Calculated properties

## S1 Sb2 Sc3 (P-3m1)
r2SCAN meta-GGA results
magnetic moment per atom: 0.00 μB/atom

## In1 P1 S4 (I-4)
HSE06+D3 results
calculated band-gap energy: 3.54 eV
experimental value: band gap = 3.44 eV

## Al3 As1 S3 (Pmm2)
r2SCAN meta-GGA results
volume per atom: 22.5 Å^3/atom

## SbF3 (antimony(III) fluoride) (Pnma)
the Bethe-Salpeter equation (on r²SCAN's bands) results
BSE-calculated electron–hole binding energy of the lowest-lying spin-singlet exciton: 1.120 eV
first bright exciton energy above S_1: 221 meV
total oscillator strength of the first bright excitonic transition: 9.12 per nm³
oscillator strength f of the lowest-energy bright exciton, maximized over light polarization: 27.4 per nm³
exciton singlet–triplet splitting: 1184.0 meV